DFT results

Q: What does OFR2 give for Ga1 Mn2 O6 V1 (R3, #146)?
A: The net moment is 1.0 μB/atom.

Task: estimate the r²SCAN result for AgHgSI (Pmma) (+0.8% biaxial strain in the (001) plane).
Answer: mean electron mass 0.26 m_e

Q: What does r²SCAN give for B2 Ga1 Lu1 O6 (R-3, #148)?
A: The mean electron mass is 0.58 m_e.

Task: estimate the GGA-PBEsol result for Cu2 Mg1 N4 W1 (I-42m, #121) ([100] axis strained uniaxially by +1.5%).
Answer: volume 12 Å³/atom

Q: What does r²SCAN give for Ge1 Li2 O4 Zn1 (I-42m, #121)?
A: The calculated band gap is 3.6 eV.

Q: What does AM05 give for FeB (Pnma)?
A: The net moment is 0.6 μB/atom.
In experiments on FeB (Pnma), the saturation moment per atom is 0.56 μB (FeB type, bulk magnetic measurements).

Q: What does rigid-ion Morse (force field) give for O4 Si1 Ti1 (Pmmm, #47)?
A: The bulk modulus is 265 GPa.

Q: What does SOGGA give for Ni1 Sn1 Te4 Tl2 (I-42m, #121)?
A: The largest spin moment on one atom is 0.936 μB.

Q: What does r²SCAN give for body-centered cubic Pb?
A: The lattice constant a is 3.958 Å, the density is 11.10 g/cm³, the mean distance to the nearest neighbour is 3.428 Å, the shortest distance from Pb to its first shell of neighbours is 3.428 Å and the longest distance from Pb to its first shell of neighbours is 3.428 Å.
Measurements on Pb (Fm-3m) find a density of 11.34 g/cm³ (at STP).

Q: What does r²SCAN+rVV10 give for W2Re2S7Te (Pm) (remark: doubtful: it includes the strain energy of another functional's geometry)?
A: The energy of formation is -0.6 eV/atom.

Task: estimate the GGA-PBEsol result for O3-type NaFeO2 (remark: not the ground state; doubtful: the run may have ended in a false, metastable or unconverged electronic or spin state).
Answer: volume 10 Å³/atom
In experiments on NaFeO2 (Pna21), the volume is 13.60 Å³/atom (diffraction).

Task: estimate the r²SCAN+D3(BJ) result for ordered GaTe0.5S0.5 (P-3m1, #164) ([1-100] axis strained uniaxially by +1.6%).
Answer: volume 26 Å³/atom

Task: estimate the TM result for Al3 Pt1 Y4 (Pmm2, #25) (under biaxial strain of -4.5% in the (010) plane, other dimensions fixed).
Answer: density of states within about 0.2 eV of the Fermi level 0.834 states/eV per atom

Q: What does r²SCAN give for Ca2 Cr1 P3 (P-1, #2) ((001) biaxial strain, ε = -3%)?
A: The calculated band gap is 0.0 eV.

Q: What does rev-vdW-DF2 give for Mo3 S5 Te1 (P3m1, #156)?
A: The calculated band gap is 0.0 eV.

Q: What does PET-OMat-S (machine-learned potential) give for Fe1 Sn8 (P-62m, #189)?
A: The volume is 25 Å³/atom.